DFT results

Mn$_{24}$Al$_5$ (I$\bar{4}$3m); r2SCAN; mass per unit volume: 6.15 g/cc; E$_{hull}$ (compound itself excluded from the hull): 74 meV per atom; cohesive energy: 3.35 eV atom⁻¹; Fermi-level density of states: 0.56 per eV per atom
half-Heusler TiPtSn; a photovoltaic cell's simulation (drift-diffusion, with HSE06's gap and AMSET on r2SCAN's bands); laser power converter efficiency at a wavelength of 638 nm: 0.00 %
Ba4Mo3O10 (I4/mmm); r2SCAN+U; magnetization M: 0.00 μB per atom
La$_3$YO$_6$ (Cm); r2SCAN; G: 48 GPa; Young's modulus: 129 GPa
(10$\bar{2}$) K$_2$Ag$_2$SnSe$_4$ surface (P2/c); r2SCAN+rVV10; surface energy σ: 0.38 J/m²
MnSn(PO4)2 (P21/m); r2SCAN+U; computed energy band gap: 2.03 eV
AlSiCN (P3m1); r2SCAN; magnetization M: 0.00 μB per atom
Ag8Se (I4/mmm); r2SCAN; bulk modulus B: 95 GPa
NiAsO$_3$ (P1); HSE06; magnetization M: 0.00 μB per atom
VO (Pmmn); r2SCAN+U; G: 105 GPa; Young's modulus: 264 GPa
CdIn$_4$Sb$_4$S (Cm); r2SCAN+rVV10; mass per unit volume: 5.55 g/cc; E$_{hull}$ (compound itself excluded from the hull): 35 meV per atom; cohesive energy: 2.90 eV atom⁻¹
Ni$_5$B$_3$ (I4/mcm); r2SCAN; mass per unit volume: 8.02 g/cc; E$_{hull}$ (compound itself excluded from the hull): 38 meV per atom; cohesive energy: 5.48 eV atom⁻¹; Fermi-level density of states: 0.45 per eV per atom
Ti3C2N (Immm); r2SCAN; volume per atom: 9.9 A^3/atom
Li$_{11}$Mn$_{12}$(BO$_3$)$_{12}$ (P1); r2SCAN+U (remark: the magnetic order is undecided); largest local moment: 4.15 μ_B; μ_0M_s: 0.02 T; ferromagnetic stabilization energy relative to the lowest competing magnetic order: -14 meV per magnetic atom
SrCaO$_2$ (P4/mmm); HSE06; computed smallest direct band-gap energy E$_g$,dir: 4.94 eV; computed band-gap energy (incl. SOC): 4.90 eV
Cu2Sb-type MnAlGe, j: 0.38, double counting: fixed, bands: r2scan, kelvin: 600; r2SCAN+DMFT at 600 K with J = 0.38 eV and a fixed double counting; magnetic-ion PDOS normalized to the total DOS at the poorer DMFT gap edge (0 when the gap is absent or determined by a wide band): 0.00 %
MnCo$_4$Ga$_5$ (P4/mmm); r2SCAN; enthalpy of formation: -0.18 eV atom⁻¹
Fe7Si2 (P-3m1); r2SCAN; G: 69 GPa; Young's modulus: 185 GPa
Ni3Cu2Ga (P4/mmm); r2SCAN; enthalpy of formation: -0.14 eV atom⁻¹
Zr$_3$Ni$_4$Sb$_4$ (I$\bar{4}$2m); PBEsol; bulk modulus B: 121 GPa
Mg$_2$InPN$_4$ (Pmn2$_1$); HSE06; computed energy band gap: 3.22 eV
SrCa(O2)2 (C2/m); r2SCAN; mass per unit volume: 4.09 g/cc; E$_{hull}$ (compound itself excluded from the hull): 48 meV per atom; cohesive energy: 4.60 eV atom⁻¹
K$_4$CoMo$_3$O$_{12}$ (P$\bar{1}$); r2SCAN+U; G: 13 GPa; Young's modulus: 35 GPa
CaV3O8 (C2/m); DFT (HSE06); HSE06 generalized Kohn–Sham gap underlying the G₀W₀ calculation: 2.44 eV
1T-Nb$_2$CS$_2$; vdW-DF3-opt2; magnetization M: 0.00 μB per atom
Li2SrSiS4 (I-42m), (001) surface; r2SCAN; surface energy σ: 0.60 J/m²
alpha-GeSe (Pnma), no spin; rev-vdW-DF2; computed energy band gap: 0.65 eV; vs expt.: GeSe (orthorhombic, Pnma): band gap = 1.16 eV
orthorhombic BaCl$_2$ (Pnma); r2SCAN; enthalpy of formation: -2.95 eV atom⁻¹; vs expt.: formation enthalpy = -858.6 kJ/mol (α, 298.15 K, solution calorimetry)
zincblende CdS; r2SCAN+rVV10; volume per atom: 25.0 A^3/atom; vs expt.: volume = 24.81 Å³/atom (diffraction)
Ti6GaSb (Pm-3); PBEsol; computed energy band gap: 0.00 eV
Sc$_2$NiSi (P2$_1$/m); r2SCAN; G: 56 GPa; Young's modulus: 142 GPa
HP-Bi2O3 (P31c); HSE06; computed energy band gap: 2.58 eV; vs expt.: Bi2O3 (α, monoclinic, P21/c): band gap = 2.8 eV